DFT results

B2 CuPd in Pm-3m / DFT (PBEsol) / electron-phonon coupling constant λ: 0.114 / electrons' mean free path at 300 K: 27.39 nm
Be in P6_3/mmc, no. 194 / DFT (PBEsol) (remark: doubtful) / electron-phonon coupling constant λ: 0.170; vs experiment: electron–phonon coupling constant = 0.23 (by McMillan's formula, from Tc and Debye temperature, mu* = 0.1)
BaAu2 in P6/mmm, -0.5% biaxial strain in the (10-10) plane / DFT (PBEsol) / electron-phonon coupling constant λ: 0.309 / electrons' mean free path at 300 K: 12.49 nm
B33 ZrNi / DFT (PBEsol) / electron-phonon coupling constant λ: 0.408 / electrons' mean free path at 300 K: 5.179 nm
L12 LuAl3 in Pm-3m, no. 221 / r2SCAN meta-GGA / electron-phonon coupling constant λ: 0.244 / electrons' mean free path at 300 K: 20.45 nm
Pt-Cu compound Pt7Cu in Fm-3m, no. 225 / DFT (PBEsol) (remark: doubtful) / electron-phonon coupling constant λ: 0.426
A15 Nb3Ir / r2SCAN meta-GGA / electron-phonon coupling constant λ: 0.479 / electrons' mean free path at 300 K: 5.425 nm
AuIn2 in Fm-3m, at 4 GPa / r2SCAN meta-GGA / electron-phonon coupling constant λ: 0.341 / electrons' mean free path at 300 K: 19.15 nm
L12 Ni3Si, ε_[110] = -1.6%, uniaxial / DFT (PBEsol) (remark: doubtful) / electron-phonon coupling constant λ: 0.109 / electrons' mean free path at 300 K: 10.44 nm
Nb-Al compound Nb3Al5 in P4/mmm, no. 123 / DFT (PBEsol) (remark: doubtful) / electron-phonon coupling constant λ: 0.725
L12 ScAl3, -4.5% biaxial (110) strain at constant perpendicular cell length / DFT (PBEsol) / electron-phonon coupling constant λ: 0.168 / electrons' mean free path at 300 K: 27.54 nm
B2 ScAg in Pm-3m, no. 221 / r2SCAN meta-GGA / electron-phonon coupling constant λ: 0.378 / electrons' mean free path at 300 K: 5.359 nm
bcc K, at p = 1 GPa / r2SCAN meta-GGA / electron-phonon coupling constant λ: 0.060 / electrons' mean free path at 300 K: 101.7 nm; vs experiment: K (Im-3m) at ambient pressure: electron–phonon coupling constant = 0.11 (point-contact (transport-like) lambda, free-electron model, point-contact spectroscopy)
CsCl-type HfRu / DFT (PBEsol) (remark: doubtful) / electron-phonon coupling constant λ: 0.115
β-brass (CuZn) in Pm-3m / DFT (PBEsol) / electron-phonon coupling constant λ: 0.319 / electrons' mean free path at 300 K: 16.53 nm
MoH2 in Fm-3m / DFT (PBEsol) (remark: doubtful) / electron-phonon coupling constant λ: 0.859
titanium aluminum boride (Ti3AlB) in Pm-3m, no. 221, using the Ti3AlC cell parameters / DFT (PBEsol) / electron-phonon coupling constant λ: 0.424 / electrons' mean free path at 300 K: 3.057 nm
Ti-Ru compound TiRu in Pm-3m, no. 221, using the ZrRu cell parameters / r2SCAN meta-GGA / electron-phonon coupling constant λ: 0.160 / electrons' mean free path at 300 K: 23.22 nm
lutetium hydride (LuH2) in Fm-3m, no. 225, using the LaH2 cell parameters / DFT (PBEsol) / electron-phonon coupling constant λ: 0.707 / electrons' mean free path at 300 K: 3.368 nm
beta-CoGa / r2SCAN meta-GGA / electron-phonon coupling constant λ: 0.113 / electrons' mean free path at 300 K: 36.34 nm
rock-salt HfN in Fm-3m, at 5 GPa / DFT (PBEsol) / electron-phonon coupling constant λ: 0.696 / electrons' mean free path at 300 K: 6.433 nm
Nb-Mo compound NbMo in Pm-3m, no. 221 / r2SCAN meta-GGA / electron-phonon coupling constant λ: 0.288 / electrons' mean free path at 300 K: 15.43 nm
rock-salt ScS in Fm-3m / r2SCAN meta-GGA / electron-phonon coupling constant λ: 0.916 / electrons' mean free path at 300 K: 2.599 nm; vs experiment: electron–phonon coupling constant = 0.61 (rocksalt, ceramic, by McMillan's formula, specific heat with McMillan formula)
Al in Fm-3m, no. 225, +1% strain along [110], no Poisson relaxation / DFT (PBEsol) / electron-phonon coupling constant λ: 0.422 / electrons' mean free path at 300 K: 22.16 nm; vs experiment: unstrained Al (Fm-3m): electron–phonon coupling constant = 0.4
cubic Laves phase Pt2La / r2SCAN meta-GGA / electron-phonon coupling constant λ: 0.207 / electrons' mean free path at 300 K: 10.18 nm
AuCu3-type ScIn3 in Pm-3m / r2SCAN meta-GGA / electron-phonon coupling constant λ: 0.546 / electrons' mean free path at 300 K: 8.230 nm
L12 ScGa3 in Pm-3m / DFT (PBEsol) (remark: doubtful) / electron-phonon coupling constant λ: 0.577; vs experiment: electron–phonon coupling constant = 0.45 (by McMillan's formula, inverted McMillan formula from Tc and the Debye temperature)
SrAl2 in Fd-3m, on the lattice of SrRh2 / DFT (PBEsol) / electron-phonon coupling constant λ: 0.322 / electrons' mean free path at 300 K: 10.35 nm
hcp Zn, ε_[11-20] = +1.2%, uniaxial / DFT (PBEsol) / electron-phonon coupling constant λ: 0.397 / electrons' mean free path at 300 K: 17.32 nm; vs experiment: unstrained Zn (P63/mmc): electron–phonon coupling constant = 0.38 (by McMillan's formula, from Tc and Debye temperature, mu* = 0.1)
indium telluride (InTe) in Fm-3m, no. 225, at p = 8 GPa / r2SCAN meta-GGA / electron-phonon coupling constant λ: 0.469 / electrons' mean free path at 300 K: 10.49 nm; vs experiment: InTe (Fm-3m) at ambient pressure: electron–phonon coupling constant = 0.78 (polycrystal, by McMillan's formula, McMillan equation from Tc and calorimetric Debye temperature)
L12 Zr3Al, at p = 8 GPa / r2SCAN meta-GGA / electron-phonon coupling constant λ: 0.428 / electrons' mean free path at 300 K: 4.937 nm
alpha-Hf, +1.5% [0001]/[11-20] shear strain / DFT (PBEsol) / electron-phonon coupling constant λ: 0.414 / electrons' mean free path at 300 K: 4.914 nm; vs experiment: unstrained Hf (P63/mmc): electron–phonon coupling constant = 0.34 (empirical, from tunnelling, Tc and specific heat)